Simulation summary

* AgAlO2 (space group Pna21, no. 33): G0W0 with the Bethe-Salpeter equation (from r2SCAN) (remark: estimated for the indirect exciton, with the direct one at 2.76 eV) computed G0W0+BSE optical gap 2.49 eV [experiment: band gap 2.95 eV (powder)]
* Sr2Zr7O16 (space group R-3), interstitial Cl: the study of a defect (r2SCAN, against HSE06's band edges) ΔHf of the defect at EF = E_VBM + Eg/2 in its most favorable growth limit 3.74 eV, interstitial formation energy at mid-gap (elemental reference) 2.31 eV
* Zn3In2O6 (space group P1, no. 1): DFT-r2SCAN formation energy from the elements -1.69 eV per atom
* Li5Ni3Sn2O10 (space group P1, no. 1): r2SCAN+U shear modulus G 74 GPa, Young's modulus E 186 GPa
* Cu2SBr (space group I-42d, no. 122): HSE06+D3 computed energy band gap 0.00 eV
* CsTlO2 (space group P63/mmc, no. 194): r2SCAN, without spin-orbit coupling, over all directions me* 0.35 m0
* HfAu2 (space group I4/mmm), (001) surface: DFT-r2SCAN electron work function 5.28 eV
* Zn16TiSi7O32 (space group I-4, no. 82): r2SCANh computed energy band gap 4.43 eV